{"compound": "MgAlAsSe", "space_group": "R3m", "system": "temperature: 300", "method": "r²SCAN+rVV10", "max. principal κ_L (300 K, BTE, r2SCAN) [W m⁻¹ K⁻¹]": 30.67, "κ_L (avg., isotopically pure, 300 K, r2SCAN-BTE) [W m⁻¹ K⁻¹]": 29.01, "r2SCAN BTE 4ph share of heat-carrying phonon scattering at T = 300 K [%]": 15.4, "phonon mean free path at 50% cumulative lattice thermal conductivity at 300 K (BTE, r2SCAN) [nm]": 98.4, "r2SCAN phonon thermal conductivity in the a direction at 300 K from Boltzmann transport theory [W m⁻¹ K⁻¹]": 30.67, "b-axis κ_l at T = 300 K obtained by solving the BTE with the r²SCAN functional [W m⁻¹ K⁻¹]": 30.67}
{"compound": "BaSr₃In₆Ga₂Ge₁₅", "space_group": "R3", "system": "temperature: 300", "method": "DFT-r2SCAN", "max. principal κ_L (300 K, BTE, r2SCAN) [W m⁻¹ K⁻¹]": 0.40, "κ_L (avg., isotopically pure, 300 K, r2SCAN-BTE) [W m⁻¹ K⁻¹]": 0.40, "r2SCAN BTE 4ph share of heat-carrying phonon scattering at T = 300 K [%]": 11.6, "phonon mean free path at 50% cumulative lattice thermal conductivity at 300 K (BTE, r2SCAN) [nm]": 11.0, "r2SCAN phonon thermal conductivity in the a direction at 300 K from Boltzmann transport theory [W m⁻¹ K⁻¹]": 0.40, "b-axis κ_l at T = 300 K obtained by solving the BTE with the r²SCAN functional [W m⁻¹ K⁻¹]": 0.40}
{"compound": "hafnon (HfSiO₄)", "system": "temperature: 300", "observed": "thermal conductivity = 11 W/(m K) (polycrystal, 295 K)", "method": "DFT-r2SCAN", "max. principal κ_L (300 K, BTE, r2SCAN) [W m⁻¹ K⁻¹]": 22.16, "κ_L (avg., isotopically pure, 300 K, r2SCAN-BTE) [W m⁻¹ K⁻¹]": 20.43, "r2SCAN BTE 4ph share of heat-carrying phonon scattering at T = 300 K [%]": 3.0, "phonon mean free path at 50% cumulative lattice thermal conductivity at 300 K (BTE, r2SCAN) [nm]": 88.6, "r2SCAN phonon thermal conductivity in the a direction at 300 K from Boltzmann transport theory [W m⁻¹ K⁻¹]": 19.35, "b-axis κ_l at T = 300 K obtained by solving the BTE with the r²SCAN functional [W m⁻¹ K⁻¹]": 19.35}
{"compound": "Mg₂Pt₃O₈", "space_group": "C2/m", "system": "temperature: 300", "method": "DFT-r2SCAN", "max. principal κ_L (300 K, BTE, r2SCAN) [W m⁻¹ K⁻¹]": 40.78, "κ_L (avg., isotopically pure, 300 K, r2SCAN-BTE) [W m⁻¹ K⁻¹]": 28.92, "r2SCAN BTE 4ph share of heat-carrying phonon scattering at T = 300 K [%]": 3.7, "phonon mean free path at 50% cumulative lattice thermal conductivity at 300 K (BTE, r2SCAN) [nm]": 122.1, "r2SCAN phonon thermal conductivity in the a direction at 300 K from Boltzmann transport theory [W m⁻¹ K⁻¹]": 11.76, "b-axis κ_l at T = 300 K obtained by solving the BTE with the r²SCAN functional [W m⁻¹ K⁻¹]": 33.65}
{"compound": "PmCu₂BS₄", "space_group": "I-42m", "method": "DFT-r2SCAN", "max. principal κ_L (300 K, BTE, r2SCAN) [W m⁻¹ K⁻¹]": 2.64}
{"compound": "α-SnSe", "space_group": "Pnma", "method": "r²SCAN+rVV10", "max. principal κ_L (300 K, BTE, r2SCAN) [W m⁻¹ K⁻¹]": 2.88}
{"compound": "LaSbSiO₆", "space_group": "P6₃22", "method": "DFT-r2SCAN", "max. principal κ_L (300 K, BTE, r2SCAN) [W m⁻¹ K⁻¹]": 11.71}
{"compound": "2H-CuAlO₂", "space_group": "P6₃/mmc", "system": "temperature: 300", "observed": "CuAlO2 (delafossite, R-3m): thermal conductivity = 3.5 W/(m K) (298 K)", "method": "DFT-r2SCAN", "max. principal κ_L (300 K, BTE, r2SCAN) [W m⁻¹ K⁻¹]": 79.32, "κ_L (avg., isotopically pure, 300 K, r2SCAN-BTE) [W m⁻¹ K⁻¹]": 64.68, "r2SCAN BTE 4ph share of heat-carrying phonon scattering at T = 300 K [%]": 7.3, "phonon mean free path at 50% cumulative lattice thermal conductivity at 300 K (BTE, r2SCAN) [nm]": 75.5, "r2SCAN phonon thermal conductivity in the a direction at 300 K from Boltzmann transport theory [W m⁻¹ K⁻¹]": 55.82, "b-axis κ_l at T = 300 K obtained by solving the BTE with the r²SCAN functional [W m⁻¹ K⁻¹]": 55.82}